DFT results

antifluorite dilithium oxide, (111) in-plane biaxial strain of -1.6% / HSE06@PBE / computed Eg 6.69 eV [lab value: unstrained Li2O (Fm-3m): optical gap = 6.6 eV (optical absorption)]
yttrium monoaluminate (space group Pnma, #62) / PBE0@PBE / computed Eg 8.40 eV
ReO3-type tungstia, under uniaxial strain of +2% in the [001] direction / PBEsol / computed Eg 0.48 eV [lab value: unstrained WO3 (phase not stated): band gap = 2.8 eV (orthorhombic)]
Ni2Ge (space group P63/mmc) / PBEsol / computed Eg 0.00 eV
SnTi2Ba3O9 (space group Amm2, #38) / LAK / computed Eg 2.80 eV
tetragonal lead(II) titanate (space group P4mm, #99), (001) in-plane biaxial strain of +1.5% / r2SCANh / computed Eg 2.74 eV
HgCdS2 (space group P3m1, #156), ordered P3m1 structure with 33% unlike-atom pairs / HSE06 / computed Eg 1.17 eV
FeNa4O3 (space group Cc, #9) / revTPSS / computed Eg 0.71 eV
tetragonal hafnium(IV) oxide / r²SCAN / computed Eg 4.81 eV [lab value: HfO2 (phase not stated): band gap = 5.8 eV]
AlGaIn2O6 (space group Cm, #8), sheared by +2.25% between the [001] and [010] axes / LDA / computed Eg 1.77 eV
Mg3GeO4 (space group Cm, #8) / rev-vdW-DF2 / computed Eg 2.09 eV
Bi2AuAgBa2 (space group P-6m2, #187), under uniaxial strain of -3% in the [0001] direction, other dimensions fixed / B3LYP / computed Eg 0.00 eV
Sn2NiPd (space group Pmc21, #26) / PBEsol / computed Eg 0.00 eV
Ge3Sn2C3 (space group P3m1), +2.4% uniaxial strain along [0001] / LDA / computed Eg 0.00 eV
TiHf2S3Se3 (space group P3m1, #156), (0001) in-plane biaxial strain of +2.4% / GW (G0W0@PBE) / computed Eg 0.93 eV
MoSSe (space group P-6m2), -0.5% uniaxial strain along [11-20] / optB88-vdW / computed Eg 0.72 eV [lab value: MoSSe (Janus 1H monolayer, P3m1): optical gap = 1.75 eV (monolayer, 77 K, photoluminescence)]